Simulation summary

HfZrSn2O8 (Immm) / LDA / effective mass of electrons 0.36 m₀
Sr2GeN2F2 (P-3m1, #164) / r2SCAN+D3(BJ) (remark: without LO-TO splitting) / top zone-centre optical mode 1019 1/cm
Cu2NiSn (P4/mmm, #123) / r2SCAN / ρ0λ within the basal plane 7.366 10⁻¹⁶ Ω m² / (ρλ)_c 8.642 10⁻¹⁶ Ω m²
Zn5S2Se3 (Imm2, #44), under uniaxial strain of +1.2% in the [010] direction / r2SCAN50 / calculated direct gap Eg,dir 5.238 eV [expt.: ZnS0.4Se0.6 (alloy, F-43m): band gap 2.83 eV (film, optical transmittance)]
Cs3F2I (P-3m1, #164) / r2SCAN / lowest Γ-point phonon frequency excluding acoustic modes (imaginary reported as negative) 38.96 1/cm / one-third of the trace of the high-frequency dielectric tensor 2.589 / n∞ (orientational average) 1.609 / birefringence (ne − no) 0.010
CaNi2Zn2 (I4/mmm, #139) / PBEsol / volume 16 Å^3/atom
monobromosilane (SiH3Br) (Cmc21, #36), pressure: 2 GPa / r2SCAN+D3(BJ) (remark: without LO-TO splitting) / top zone-centre optical mode 2334 1/cm
SrCoS2O8 (C2/m, #12) / PBEsol / ΔEf -1.7 eV per atom
yttrium monoaluminate (YAlO3) (Pnma, #62), under uniaxial strain of +2.4% in the [100] direction / r2SCAN (remark: without LO-TO splitting) / top zone-centre optical mode 723 1/cm
Pb4STe3 (R3m, #160) / PBEsol / ΔEf -0.2 eV per atom
Ta4AuC2S (P-6m2, #187) / WC / calculated bandgap energy 0.0 eV
CaZn3Ga (I4mm) / r2SCAN / volume 19 Å^3/atom
Sr2CuZnO4 (P4/mmm, #123), +2% equibiaxial strain in (001), other strain components zero / CHGNet 0.3.0 (machine-learned potential) / E_strained − E_unstrained 6.782 meV per atom / average in-plane normal stress (+ tensile, − compressive) 3.309 GPa
LuRhPt (Imma, #74) / MACE-MPA-0 (machine-learned potential) / Voigt–Reuss–Hill shear modulus 52.30 GPa / Hill-averaged Young's modulus 141.6 GPa / ν (Hill average) 0.353 / polycrystalline longitudinal elastic wave velocity vl 3.990 km s⁻¹ / polycrystalline transverse sound velocity 1.899 km s⁻¹ / Debye characteristic temperature from elastic data 242.4 K
ScRhZn4 (F-43m, #216), +2.4% strain along [001], no Poisson relaxation / PBEsol (remark: without LO-TO splitting) / top zone-centre optical mode 335 1/cm
double perovskite Ba2ScSbO6 / GW (G0W0@r2SCAN) / calculated bandgap energy 5.9 eV [expt.: band gap 4.2 eV (powder, diffuse reflectance)]